Calculated properties

* WTeSe in Cm: G0W0 from r²SCAN (with r²SCAN's spin-orbit coupling added) calculated least direct gap by G0W0 with spin-orbit coupling 1.25 eV, calculated excess of the least direct gap over the band gap by G0W0 with spin-orbit coupling 0.11 eV
* rhodium monophosphide in Pbca: r²SCAN+rVV10 formation energy -0.61 eV/atom
* In$_{3}$GaAl$_{4}$As$_{8}$ in P$\bar{4}$2m, light: sun, lifetime: 1, gap: HSE06, bands: semilocal: HSE06, with r²SCAN's spin-orbit correction calculated band gap in the cell 1.48 eV
* orthorhombic barium disilicide in Pnma: r²SCAN+rVV10 formation energy -0.47 eV/atom; vs observed: formation enthalpy -140 kJ/mol (powder, Knudsen effusion vapour pressures)
* SrTaSO$_{7}$ in P$\bar{1}$: r2SCAN largest atomic moment 0.56 μB, magnetisation 0.00 T, lead of parallel spins over the best other order -6 meV per magnetic atom
* BaBe(BF$_{4}$)F$_{3}$ in P2$_{1}$, (001) surface plane: r2SCAN ionization energy 10.81 eV
* BiPdO$_{3}$ in C2/c: r²SCAN+U+rVV10 net magnetic moment 0.00 μB/atom
* Ag$_{2}$Mn$_{4}$GeTe$_{3}$ in P$\bar{4}$m2, (103) surface plane: r²SCAN+rVV10 surface energy 0.40 J/m2
* CrSn3P4 in P4/mmm: r²SCAN+rVV10 density 5.58 g/cm³, energy above competing phases 149 meV/atom, cohesive energy 3.60 eV/atom, states at Fermi level 0.29 per eV per atom
* SrScO in Cmcm: r2SCAN (remark: the magnetic order is undecided) net magnetic moment 0.10 μB/atom
* Ca$_{3}$HfO$_{5}$ in P$\bar{1}$: r2SCAN density 5.24 g/cm³, energy above competing phases 44 meV/atom, cohesive energy 6.40 eV/atom
* CeNb2Sb4 in P4/mmm: r²SCAN+rVV10 (remark: the magnetic order is undecided) net magnetic moment 0.04 μB/atom
* LaGa$_{3}$O$_{3}$ in P2$_{1}$/m: r2SCAN net magnetic moment 0.00 μB/atom
* NaCa$_{6}$Ni$_{3}$O$_{12}$ in C2: r²SCAN+U density 4.17 g/cm³
* LaCo$_{2}$F$_{7}$ in Cc: the learned potential PET-OMATPES, at its own relaxed structure and not DFT's volume in a learned potential, at its own relaxed structure 11.84 Å³ per atom, formation energy in a learned potential, at its own relaxed structures -3.086 eV per atom, energy above rivals in a learned potential, at its own relaxed structures 77 meV per atom
* TlPd2TiO5 in P3m1: r2SCAN net magnetic moment 0.00 μB/atom
* La$_{2}$Mg$_{2}$Te$_{5}$ in Pmc2$_{1}$: r²SCAN+rVV10 net magnetic moment 0.00 μB/atom
* SrSi8 in P-3m1, (0001) surface: r2SCAN surface energy 1.02 J/m2
* Zr3N in P6322: r2SCAN density 6.52 g/cm³, energy above competing phases -3 meV/atom, cohesive energy 6.50 eV/atom, states at Fermi level 0.39 per eV per atom
* CsRa$_{4}$B$_{3}$N$_{6}$ in Im$\bar{3}$m, (100) surface plane: r2SCAN ionization energy 1.46 eV
* Mo$_{4}$B in P4/nbm: r2SCAN formation energy 0.09 eV/atom
* Lu$_{3}$InC in Pm$\bar{3}$m: r2SCAN shear modulus 81.5 GPa, Young's modulus 190 GPa
* SiSb$_{4}$ in P$\bar{3}$m1: r²SCAN+rVV10 volume 28.8 Å³/atom
* La$_{4}$As$_{3}$ in I$\bar{4}$3d: r²SCAN+rVV10 volume 27.6 Å³/atom
* Zr2Ir3Pt3 in P4mm: r2SCAN formation energy -0.97 eV/atom
* SnSe$_{7}$ in I4/mmm: r²SCAN+rVV10 volume 22.8 Å³/atom
* HfTaN$_{3}$ in R$\bar{3}$: r²SCANh calculated band gap 2.77 eV
* LaGa$_{3}$O$_{6}$ in C2/m: a learned potential, on a structure that the potential relaxed and DFT didn't volume by a learned potential, on a structure that it relaxed and DFT didn't 12.66 Å³ per atom, formation energy by a learned potential, on a structure that it relaxed and DFT didn't -2.594 eV per atom, energy above rivals by a learned potential, on a structure that it relaxed and DFT didn't 97 meV per atom
* Fe$_{5}$AgSe$_{2}$ in P4mm: r²SCAN+rVV10 (remark: the magnetic order is undecided) net magnetic moment 0.98 μB/atom
* SnWSe5 in P1: r²SCAN+rVV10 density 6.64 g/cm³, energy above competing phases 29 meV/atom, cohesive energy 4.05 eV/atom, states at Fermi level 0.03 per eV per atom
* Sr$_{2}$Bi$_{2}$O$_{7}$ in Imma: r2SCAN density 7.02 g/cm³, energy above competing phases -57 meV/atom, cohesive energy 4.40 eV/atom
* La4Ni2Ru in I-42d: r2SCAN (remark: the crystal is unstable) energy given off on taking up H2 2.25 eV per molecule